formula  symmetry  method  atomic volume [Å^3/atom]  experiment
ZnMn2CrO6  P1  r2SCAN+U  9.9  -
triclinic C13H20BNO2  No. 2  r2SCAN+rVV10  8.0  -
Fe2RuGe  Pmmm  r2SCAN meta-GGA  12.8  -
La2NiZn3Ga4  P-4m2  r2SCAN meta-GGA  19.0  -
orthorhombic Pd4LaAs2  No. 65  r2SCAN meta-GGA  18.4  -
orthorhombic GaIr6Fe5  No. 65  r2SCAN meta-GGA  13.5  -
orthorhombic Zr4HfSc  No. 71  r2SCAN meta-GGA  22.7  -
hexagonal GaZnCu6  No. 187  r2SCAN meta-GGA  12.0  -
BaGaAs  Cm  r2SCAN+rVV10  28.5  -
d-type CuKF3  -  r2SCAN+U  13.3  CuKF3 (I4/mcm): volume = 13.48 Å³/atom (diffraction)
tetragonal Ni7SbP2  No. 139  r2SCAN meta-GGA  12.0  -
monoclinic YbKAsS4  No. 11  r2SCAN+rVV10  25.0  -
tetragonal IrNi2Hf  No. 123  r2SCAN meta-GGA  13.6  -
monoclinic CrI2·2H2O  No. 12  r2SCAN+U+rVV10  16.9  -
monoclinic SnGa2Sc8  No. 12  r2SCAN meta-GGA  21.9  -
orthorhombic CrNi3Se2S2  No. 35  r2SCAN meta-GGA  18.4  -